| crystal | symmetry | case | theory | remark | result | observed |
|---|---|---|---|---|---|---|
| ScHf₆N₈ | Fm3̄m | - | r²SCAN | - | volume per atom 12 Å³/atom | - |
| Mn₄OsPd₂₇ | Pm3̄m | - | r²SCAN | - | density ρ 11.49 g/cm3; energy relative to the most stable decomposition products 28 meV per atom; cohesive energy 4.29 eV/atom; Fermi-level density of states 1.18 per eV per atom | - |
| RbHfAsSe | Pmmn | - | r²SCAN | - | incompressibility 31 GPa | - |
| In₂WO₆ | P4₂/mnm | - | LDA | - | shear modulus of elasticity 74 GPa; elastic modulus 199 GPa | - |
| Dion–Jacobson RbLaTa₂O₇ | - | - | r2SCANh | - | total magnetic moment per atom 0.0 Bohr magnetons per atom | - |
| InAlSb2 | P-4m2 | neutral In vacancy | r2SCAN+rVV10 | - | change in total supercell magnetisation on introducing a vacancy 0.00 Bohr magnetons | - |
| Ta2O5 | Fm-3m | (111) surface | r²SCAN | may be polar | surface energy γ 1.3 J m-2 | - |
| TlGa2(BO3)3 | Cc | - | DD-r2SCANH with spin-orbit coupling | - | DD-r2SCANH minimum direct gap minus fundamental gap 0.00 eV | - |
| GaTiF₇ | P3₁21 | - | r²SCAN | - | density ρ 3.32 g/cm3; energy relative to the most stable decomposition products 21 meV per atom; cohesive energy 4.80 eV/atom | - |
| TiV4O5 | I4/m | - | r2SCAN+U | - | enthalpy of formation -2.2 eV/atom | - |
| YbPdInGa | Pnma | - | r²SCAN | - | volume per atom 20 Å³/atom | - |
| ZnAs2O4 | P42/mbc | - | r²SCAN | - | Wulff-averaged surface energy 0.32 J m-2; dominant facet family's share of the equilibrium crystal shape (ECS) area 48 %; flatness of the Wulff construction 1; elongation of the Wulff shape 1.7; sphericity of the equilibrium crystal shape 0.87; 5 nm particle formation energy -1.344 eV/atom | - |
| K4Li3Tl2Ga3F18 | Immm | (100) surface | r²SCAN | - | surface energy γ 0.4 J m-2 | - |
| CsSc₃S₅ | P2₁/m | - | r2SCAN+rVV10 | - | enthalpy of formation -2.2 eV/atom | - |
| Rb₂Re₃N₆H | P6₃/mcm | - | r2SCAN+rVV10 | - | enthalpy of formation -0.1 eV/atom | - |
| TaNb₂AuC₂S | P3m1 | - | r²SCAN | - | enthalpy of formation -0.7 eV/atom | - |
| CaAu(BF₄)F₆ | R3̄ | - | r2SCAN+rVV10 | - | computed VBM–CBM gap 2.6 eV | - |
| Sc3RuBr4 | P21/m | - | r2SCAN+rVV10 | - | density ρ 4.59 g/cm3; energy relative to the most stable decomposition products 58 meV per atom; cohesive energy 4.60 eV/atom | - |
| InNb3O8 | Cmcm | (010) surface, against: water | band alignment (HSE06, as a correction to r2SCAN) | the crystal distorts in a learned potential | CBM energy above the H⁺/H₂ level at pH 7 (HSE06) 0.34 eV; band-edge overpotential for oxygen evolution χ(O₂) at pH 7 (HSE06) 0.84 eV; lower of the HSE06 driving forces for hydrogen and oxygen evolution at pH 7 0.34 eV | - |
| NbFeSn | Pnma | (100) surface | r²SCAN | - | surface energy γ 1.5 J m-2 | - |
| In₂BiP(1 1 0) slab | I4̄2d | - | r2SCAN+rVV10 | - | valence band maximum below the vacuum level 4.8 eV | - |
| AgBeAlTe₃ | C222₁ | - | r2SCAN+rVV10 | - | density ρ 5.29 g/cm3; energy relative to the most stable decomposition products 41 meV per atom; cohesive energy 3.41 eV/atom | - |
| NiGe | P2₁3 | - | r²SCAN | - | density ρ 8.56 g/cm3; energy relative to the most stable decomposition products 182 meV per atom; cohesive energy 4.35 eV/atom; Fermi-level density of states 0.24 per eV per atom | - |
| CsLiO | Cmce | - | HSE06 | - | volume per atom 24 Å³/atom | - |
| K₂SnCl₄·H₂O | Pnma | - | r2SCAN+rVV10 | - | volume per atom 22 Å³/atom | volume 22.12 Å³/atom (100 K, diffraction) |
| Ba₆In₂O₉ | I4/m | - | r²SCAN | - | shear modulus of elasticity 29 GPa; elastic modulus 75 GPa | - |
| CsCa3Ir | P21/c | - | r²SCAN | - | volume per atom 47 Å³/atom | - |
| Li₂Mg₅Ga₄Te₁₂ | Pc | - | r²SCAN | - | total magnetic moment per atom 0.0 Bohr magnetons per atom | - |
| La2Mo3O12 | C2/c | (110) surface | r²SCAN | - | valence band maximum below the vacuum level 8.3 eV | - |
| SrMn₂O₈ | Fddd | - | r2SCAN+U | - | enthalpy of formation -1.4 eV/atom | - |
| KAuIn₂S₄ | P3̄m1 | - | r2SCAN+rVV10 | - | total magnetic moment per atom 0.0 Bohr magnetons per atom | - |
| Sc₂Hf₂ZrCoNi₄Sn₅ | C2 | - | r²SCAN | the magnetic order is undecided | total magnetic moment per atom 0.1 Bohr magnetons per atom | - |